DFT (r2SCAN) run on YSbSe (P4/nmm) finished: mean atomic volume = 25 Å^3/atom
DFT (r2SCAN) run on orthorhombic NbHfC (Pmn2₁) finished: bulk elastic modulus = 208 GPa
Boltzmann equation in PET-MAD, on a structure that the potential relaxed and DFT didn't run on rhombohedral Ir₇SnCuBi₄Te₃Se₈ (R3), temperature: 300 finished: average fractional linewidth Γ/ω at T = 300 K from the phonon BTE with an ML potential = 8.12 %
DFT (r2SCAN) run on monoclinic Rh₅Al₃Mn₂Be₂Se₁₆ (P2/m) finished: mass density = 5.87 g cm⁻³, decomposition energy (negative if stable) = 26 meV/atom
Boltzmann equation in r2SCAN run on orthorhombic AlScO₃ (Pnma), temperature: 300, grain: 20 finished: average lattice thermal conductivity at 300 K from the Boltzmann transport equation with r2SCAN = 22.80 W/(m·K), worst-direction phonon thermal conductivity k_ph at 300 K (Boltzmann transport, r2SCAN) = 12.78 W/(m·K), κ_L,max/κ_L,min at 300 K (r2SCAN, BTE) = 2.72, mean relative phonon linewidth at 300 K (BTE, r2SCAN) = 0.90 %, off-diagonal share of the lattice thermal conductivity at 300 K from r2SCAN Boltzmann transport = 2.00 %, mean phonon thermal conductivity κ_ph at 300 K and 20 nm grain size calculated with the r2SCAN functional = 7.6 W/(m·K)
Boltzmann equation in PET-MAD, on a structure that the potential relaxed and DFT didn't run on CuHg2GaTe4 (I-42m), temperature: 300 finished: off-diagonal share of the lattice thermal conductivity at 300 K in an MLIP-based BTE calculation = 5.03 %, proportion of heat-carrying phonon scattering due to 4-phonon interactions at 300 K (Peierls-Boltzmann equation, machine-learning force field) = 27.1 %, MLIP-BTE mean free path Λ_50 at 50% thermal conductivity accumulation at 300 K = 30.1 nm, κ_ph(300 K) along a from Boltzmann transport with a machine-learned force field = 1.73 W/(m·K), MLIP-based phonon thermal conductivity in the b direction at 300 K from Boltzmann transport theory = 1.73 W/(m·K), κ_L,c(300 K) from MLIP + phonon BTE = 1.12 W/(m·K)
TASK run on Mg2TaN3 (Cmc21) finished: calculated direct–fundamental bandgap difference (TASK) = 0.15 eV
DFT (r2SCAN) run on orthorhombic AlAs (Pbam) finished: mean atomic volume = 23 Å^3/atom; vs expt.: AlAs (F-43m): volume = 22.67 Å³/atom (diffraction)
DFT (r2SCAN) run on orthorhombic AlMnGe (Imm2) finished: formation enthalpy = -0.1 eV per atom
r2SCAN's bands with HSE06's correction to the gap (with spin-orbit coupling) run on tetragonal SnZnHgTe₄ (I4̄), temperature: 600, carriers: electrons, doping: 19 finished: calculated band-gap energy (incl. SOC) = 0.94 eV
DFT (r2SCAN) run on tetragonal Ga₂Te(113) surface (P4₂/ncm) finished: ionization energy = 4.1 eV
hybrid DFT (HSE06) run on monoclinic Sr₄Si₄C₃ (P2₁) finished: calculated band gap E_g = 1.0 eV
r2SCAN+U run on tetragonal Mg₅CuO₆ (P4/mmm) finished: shear modulus μ = 114 GPa, modulus of elasticity = 279 GPa
DFT (r2SCAN) run on KBaAu4 (P6/mmm) finished: calculated band gap E_g = 0.0 eV
r2SCAN+rVV10 run on rhombohedral AlBiSe₂ (R3̄m) finished: mean atomic volume = 25 Å^3/atom
DFT (r2SCAN) run on monoclinic Nb₃TiY₂N₈ (Cm) finished: mass density = 6.33 g cm⁻³, decomposition energy (negative if stable) = -2 meV/atom, cohesive energy = 6.56 eV per atom, density of states at the Fermi level = 0.08 per eV per atom
anisotropic Eliashberg theory in r2SCAN run on TiNb2Mo (F-43m), spin-orbit: if heavy finished: anisotropic Eliashberg T_c (r2SCAN, with any spin-orbit correction) = 17.7 K
DFT (r2SCAN) run on ScTaB4 (Pbam) finished: mass density = 7.29 g cm⁻³, decomposition energy (negative if stable) = 276 meV/atom, cohesive energy = 6.80 eV per atom, density of states at the Fermi level = 0.13 per eV per atom
DFT (PBEsol) run on cubic Ni₂₀Ti₃P₆ (Fm3̄m) finished: magnetic moment = 0.0 μ_B/atom
DFT (r2SCAN) run on monoclinic Ti₂NiO₅ (C2/c) finished: maximum local magnetic moment = 1.63 μ_B, saturation magnetization = 0.00 T, energy by which FM order is favored over the best competing order = -4 meV per magnetic atom
DFT (r2SCAN) run on rhombohedral Sc₄Ca₃O₈(011̄2) surface (R3̄m) finished: E_surf = 0.9 J/m²
r2SCAN's bands fitted to HSE06's (with spin-orbit coupling) run on orthorhombic ordered Cd₀.₅Zn₀.₅As (Pca2₁), temperature: 600, bands: hse06, doping: 19 finished: band gap (+) or band overlap (−) of the band structure used, in HSE06 with SOC = 0.67 eV
r2SCAN+rVV10 run on In2GaAlSiTe4 (P1) finished: magnetic moment = 0.0 μ_B/atom
phonons at Γ and the response to a field (r2SCAN) run on cubic ordered Cd₀.₁₂₅Zn₀.₈₇₅Se (F4̄3m) finished: static permittivity entered in the AMSET transport calculation = 9.6, effective PO phonon energy ħω_PO = 30 meV
DFT (r2SCAN) run on SiO2 (Fddd) finished: mass density = 2.89 g cm⁻³, decomposition energy (negative if stable) = 16 meV/atom, cohesive energy = 6.46 eV per atom; vs expt.: SiO2 (amorphous, fused quartz): density = 2200 kg/m³ (298 K); SiO2 (phase not stated): cohesive energy = 1864.9 kJ/mol (enthalpy of atomisation at 298 K)
DFT (r2SCAN) run on rhombohedral V₃ON(011̄2) surface (R3̄) finished: E_surf = 2.0 J/m²
HSE06 with spin-orbit coupling run on SrSn3 (R-3m) finished: HSE06+SOC band gap = 0.00 eV, E_inv (HSE06, negative for inverted bands) = -0.34 eV, topologically nontrivial band gap calculated with HSE06 = 0.00 eV
r2SCAN+rVV10 run on inverse perovskite LiSrH3 (Pm-3m) finished: calculated V(dE_g/dV) = -0.58 eV, dE_g/dP = 12.7 meV per GPa, calculated volume deformation potential of the minimum direct band gap = 0.17 eV
DFT (r2SCAN) run on hexagonal Zn₅Ba(213̄0) surface (P6/mmm) finished: E_surf = 0.7 J/m²
r2SCAN+rVV10 run on tetragonal Bi₈SnSe (I4) finished: bulk elastic modulus = 40 GPa
DFT (r2SCAN) run on tetragonal AlIr₃Si₃(213) surface (P4₁2₁2) (remark: may be polar) finished: E_surf = 1.9 J/m²
r2SCAN+rVV10 run on tetragonal In₂AgAsTe₂ (I4̄m2) finished: magnetic moment = 0.0 μ_B/atom